Computed values

Q: What does LDA give for Ga<sub>2</sub>SeSi (I-42d)?
A: The volume is 22.6 Å³/atom.

Task: estimate the HSE06 result for TiPtZn (P4mm).
Answer: volume 15.0 Å³/atom

Q: What does r2SCAN give for Al<sub>2</sub>GaN<sub>4</sub>Y (Pmm2) (+2.4% uniaxial strain parallel to [010])?
A: The volume is 12.3 Å³/atom.

Task: estimate the HSE06 result for B<sub>4</sub>Ta<sub>2</sub>W (Immm).
Answer: volume 10.1 Å³/atom

Q: What does PBEsol give for Cs2Se (Fm-3m)?
A: The volume is 47.7 Å³/atom.

Task: estimate the r2SCAN result for AgCaSe<sub>4</sub>SrY (P2/m) (-1.6% (001) biaxial strain).
Answer: volume 25.9 Å³/atom

Q: What does PET-MAD-S 1.6 (machine-learned potential) give for Al<sub>2</sub>C<sub>4</sub>Ta<sub>3</sub>Ti<sub>3</sub> (P-3m1)?
A: The volume is 13.0 Å³/atom.

Task: estimate the LDA result for AlC<sub>4</sub>Hf<sub>2</sub>Zr (Pmmm).
Answer: volume 11.6 Å³/atom

Task: estimate the WC result for Mo<sub>5</sub>Sc (C2/m) (-0.75% (001) biaxial strain).
Answer: volume 15.9 Å³/atom

Task: estimate the PBEsol result for TaNbCN (R3m).
Answer: volume 10.8 Å³/atom

Task: estimate the r2SCAN result for Ge6S2Te3Se (Cm) (remark: doubtful: it relaxed to a cell whose proportions differ from the given one's by over 8%).
Answer: volume 25.4 Å³/atom

Task: estimate the vdW-DF-cx result for LaPdSi (P-6m2) (remark: doubtful: it relaxed to a cell whose proportions differ from the given one's by over 8%).
Answer: volume 21.7 Å³/atom

Task: estimate the HSE06 result for BN<sub>3</sub>Ti<sub>4</sub> (Pm-3m).
Answer: volume 9.7 Å³/atom

Q: What does r2SCAN give for L12 CrPt<sub>3</sub>?
A: The volume is 14.8 Å³/atom.
Experiment gives CrPt3 (Pm-3m) a volume of 14.52 Å³/atom (diffraction).

Q: What does LDA give for Ni8Sn (I4/mmm) (+3% biaxial strain in the (001) plane) (remark: doubtful)?
A: The volume is 11.1 Å³/atom.

Q: What does vdW-DF3-opt1 give for TiPt2SSe5 (P3m1)?
A: The volume is 20.5 Å³/atom.